Simulation summary

1. In₂GaAl₂P₅ [Cm, #8]: PBE unit-cell parameter a 13.30 Å, b-axis lattice constant 4.015 Å, c 9.842 Å, density ρ 3.683 g/cm^3, avg. NN distance r_NN 2.419 Å, β (conventional cell) 119.4 degrees
2. In₄GaAsSb₄ [Cm, #8]: r²SCAN unit-cell parameter a 14.95 Å, b-axis lattice constant 4.513 Å, c 11.04 Å, density ρ 5.580 g/cm^3, avg. NN distance r_NN 2.696 Å, β (conventional cell) 119.3 degrees
3. CdI2-type platinum diselenide, biaxial ε_∥ = +2.4%, (0001) plane: PBE+D3(BJ) unit-cell parameter a 3.862 Å, c 4.667 Å, density ρ 9.723 g/cm^3, avg. NN distance r_NN 2.547 Å, shortest Pt nearest-neighbour distance 2.547 Å, longest Pt bond length in the first coordination shell 2.547 Å; vs experimental value: unstrained PtSe2 (1T bulk, P-3m1): a = 3.727 Å; unstrained PtSe2 (P-3m1): density = 9.53 g/cm³
4. NaLiAs₂F₁₂ [R3̄m, #166]: PBE unit-cell parameter a 5.548 Å, c 27.95 Å, density ρ 2.726 g/cm^3, avg. NN distance r_NN 1.823 Å, shortest F nearest-neighbour distance 1.769 Å, longest F bond length in the first coordination shell 1.771 Å